DFT results

Task: estimate the DFT (r2SCAN) result for cubic In2Ge2O7.
Answer: lattice parameter a 9.738 Å, ρ_calc 7.004 g/cm^3 and mean nearest-neighbor separation 1.945 Å

Task: estimate the DFT (PBEsol) result for Pt2GeSi [Pmma] (-1% biaxial strain in the (001) plane) (remark: doubtful).
Answer: DOS within ~0.2 eV of EF 0.162 states/eV per atom and total energy per atom referenced to zero strain 2.642 meV per atom

Q: What does SevenNet-l3i5 (machine-learned potential) give for Pd3Bi2Se2 [R-3m, No. 166]?
A: The atomic volume is 21.7 Å³/atom.

Experimentally, TiS (P-6m2) has a = 3.287, c = 3.21 Å (powder). Experimentally, TiS (P63/mmc) has a density of 4.46 g/cm³.
Task: estimate the DFT (PBE) result for TiS [P-6m2, No. 187].
Answer: ρ_calc 4.460 g/cm^3, mean nearest-neighbor separation 2.480 Å, lattice parameter a 3.267 Å, c lattice constant 3.220 Å and closest interatomic contact involving titanium 2.480 Å